Computed values

Within MS-PBEl, Nb₂Pt (P4/nmm, tetragonal) is found to have a volume of 17.0 Å³/atom.

Hf₂Si (dihafnium silicide) (I4/mcm, tetragonal) (uniaxially strained by +2% along [110]) was studied in AM05, where its volume equals 18.3 Å³/atom.

AlSiCN (P3m1, trigonal) (ε_biax = +3% in the (112̄0) plane) was studied in DFT (r2SCAN), where its volume equals 10.9 Å³/atom.

Within rVV10, SnSb₄Te₇ (P3̄m1, trigonal) is found to have a volume of 34.0 Å³/atom.

Within DFT (PBEsol), CsAlSe₃ (Cc, monoclinic) (ε_biax = +0.8% in the (001) plane) (remark: doubtful: two programs disagree under PBEsol) is found to have a volume of 32.5 Å³/atom.

ordered Li₃Sb₀.₅As₀.₅ (P3̄m1, trigonal) (periodic 2/2 multilayer) was studied in PET-OMAD-S (machine-learned potential), where its volume equals 17.5 Å³/atom.

Hf₆Al₃C₂N (C2/m, monoclinic) was studied in DFT (PBEsol), where its volume equals 16.0 Å³/atom.

LaAlB₂O₆ (R3̄, rhombohedral) was studied in DFT (LDA), where its volume equals 10.2 Å³/atom.

Pb₂Zn₂S₃Se (R3̄m, rhombohedral) was studied in DFT (PBEsol), where its volume equals 20.9 Å³/atom.

MgHfO3 (R-3) was studied in MACE-MPA-0 (machine-learned potential), where its volume equals 11.8 Å³/atom.

Within DFT (LDA), Sc₂Se₂Te (Immm, orthorhombic) (at 1 gigapascals) is found to have a volume of 24.4 Å³/atom.

Within hybrid DFT (HSE06), Te (R-3) (at 1 GPa) is found to have a volume of 34.6 Å³/atom. Experimentally, Te (P3221) at ambient pressure has a volume of 33.77 Å³/atom (diffraction).

Within hybrid DFT (HSE06), Nb₂MoRu₄Ir (P4/mmm, tetragonal) is found to have a volume of 14.6 Å³/atom.

ordered InAs₀.₈Sb₀.₂ (R3m, rhombohedral) (uniaxially strained by -0.75% along [112̄0]) was studied in DFT (r2SCAN), where its volume equals 29.7 Å³/atom.

Within r2SCAN+D3(BJ)-ATM, Ta₂NbMo₃C₃ (P3m1, trigonal) is found to have a volume of 13.1 Å³/atom.

theta-manganese mononitride (uniaxially strained by +3% along [110]) was studied in r2SCAN+rVV10, where its volume equals 9.2 Å³/atom.

AlB₂ (aluminum diboride) (P6/mmm, hexagonal) was studied in DFT (PBEsol), where its volume equals 8.5 Å³/atom.

Al₃PSb₂ (I4̄m2, tetragonal) was studied in DFT (r2SCAN), where its volume equals 26.2 Å³/atom.

L12 Ni₃Ge (uniaxially strained by +0.8% along [111]) was studied in DFT (PBEsol), where its volume equals 11.0 Å³/atom.

Ca₂O₂Br₃ (C2/m, monoclinic) was studied in DFT (r2SCAN), where its volume equals 25.5 Å³/atom.

Hf₂PtS₄Se₂ (P3m1, trigonal) was studied in r2SCAN+D3(BJ), where its volume equals 22.1 Å³/atom.

Zr₃MnO (Pm3̄m, cubic) (uniaxially strained by -3% along [110]) was studied in CHGNet 0.3.0 (machine-learned potential), where its volume equals 18.1 Å³/atom.

InB₃P₂Sb₂ (P4̄m2, tetragonal) was studied in LAK, where its volume equals 18.7 Å³/atom.

Within DFT (PBEsol), Pd₇Cd (Fm3̄m, cubic) is found to have a volume of 15.0 Å³/atom.